DFT results

AM05 predicts that trigonal Ba1 Mg2 Sb2 [P-3m1] (pressure: 3 GPa) has a volume per atom of 29.8 Å³ per atom. When Ba1 Mg2 Sb2 (P-3m1) at ambient pressure is measured, the volume is 31.92 Å³/atom (diffraction). PET-OMat-S+D3(BJ) (machine-learned potential) predicts that monoclinic Al1 Ga2 N1 P2 [Cm] has a Debye characteristic temperature from elastic data of 499.8 K. DFT-PBEsol predicts that beta-lithium aluminide [Fd-3m] (pressure: 20 GPa) has a volume per atom of 12.3 Å³ per atom. PET-OMat-S (machine-learned potential) predicts that hexagonal ordered Ta0.5Nb0.5N [P-6m2] has a formation energy per atom of -1.17 eV atom⁻¹. DFT-PBEsol predicts that BAl2P3 [I-4m2] has a ρ of 2.527 g/cm³, a mean NN distance of 2.202 Å, a unit cell dimension a of 3.596 Å, a c-axis length of 16.03 Å and a ⟨dNN⟩ (B site, 4-fold coordination) of 2.089 Å. DFT-PBEsol gives orthorhombic hafnium germanate [Cmmm] a bulk modulus of 228 GPa. Measurements on HfGeO4 (I41/a) find a bulk modulus of 242 GPa (high-pressure angle-dispersive powder X-ray diffraction). DFT-PBE gives cubic Tl1 Y1 [Pm-3m] (in the unit cell of MgTl) a bulk modulus of 72 GPa. DFT-PBEsol gives Ga2AlNAs2 [I-4m2] (+1% biaxial strain in the (001) plane) a strain energy per atom of 1.545 meV per atom and an average in-plane stress (tensile positive) of 1.332 GPa. PET-OMAD-S (machine-learned potential) gives trigonal Ba1 Cd2 Sb2 [P-3m1] a formation energy per atom of -0.53 eV atom⁻¹. SCAN gives 3R-CaSi2 [R-3m] a D(E) averaged from about 0.2 eV below to about 0.2 eV above EF of 0.226 states/eV per atom and a mean Fermi velocity ⟨vF⟩ of 3.913 10⁵ m/s. PET-OMat-S (machine-learned potential) predicts that rhombohedral ordered Sc0.5In0.5N [R3m] has a bulk modulus of 127 GPa. TPSS gives fcc elemental silver a volume per atom of 17.1 Å³ per atom. As measured, it has a volume of 17.06 Å³/atom (diffraction). SCAN gives tetragonal Al1 P1 Se4 [I-4] a CBM effective mass of 0.64 m0. Stillinger-Weber (force field) predicts that zinc-blende cadmium telluride ([001] axis strained uniaxially by -1.5%) has a volume per atom of 34.2 Å³ per atom. Measurements on unstrained CdTe (F-43m) find a volume of 34.01 Å³/atom (diffraction). DFT-r2SCAN predicts that Ta2RuAl [I4/mmm] has a frequency of the lowest Γ-point optical mode (negative values denote imaginary frequencies) of 69.25 cm⁻¹. rigid-ion Morse (force field) gives ZnO [F-43m] (-1.2% uniaxial strain along [110]) a strain energy per atom of 0.558 meV per atom and a uniaxial stress (tension positive) of -1.294 GPa. DFT-r2SCAN predicts that cubic ordered AlAs0.25P0.75 [P-43m] has a volume per atom of 21.1 Å³ per atom. DFT-PBEsol gives rhombohedral Pb1 S2 Sn1 [R-3m] a volume per atom of 24.7 Å³ per atom. TPSS gives tetragonal Ba2 N2 Zn1 [I4/mmm] a CBM effective mass of 0.80 m0. PET-OMAD-S (machine-learned potential) gives cubic Hg1 Li1 P1 [F-43m] a formation energy per atom of -0.33 eV atom⁻¹. PET-OMAD-S (machine-learned potential) gives cubic C1 N3 Ti4 [Pm-3m] a bulk modulus of 280 GPa. WC gives fluorite CdF2 [Fm-3m] (at 2.5 GPa) a direction-averaged hole mass mh (harmonic mean) of 2.748 m0. DFT-PBEsol predicts that trigonal Ga1 In2 P3 [P3m1] has a Debye characteristic temperature from elastic data of 326.0 K. DFT (LDA) predicts that tetragonal C2 Nb1 Zr1 [P4/mmm] ((1,1) superlattice) has a calculated E_gap of 0.00 eV.